DFT results

| Compound | Space group | Theory | Remark | Result | lab value |
|---|---|---|---|---|---|
| rhombohedral PtTe | R3m | SevenNet-0 (machine-learned potential) | without LO-TO splitting | highest zone-center phonon frequency 159 cm-1 | PtTe (R-3m): highest zone-centre phonon 185.1 cm⁻¹ (film, Raman) |
| trigonal HfZr<sub>3</sub>C<sub>2</sub>As<sub>2</sub> | P3m1 | PBEsol | - | volume 15.9 Å³/atom | - |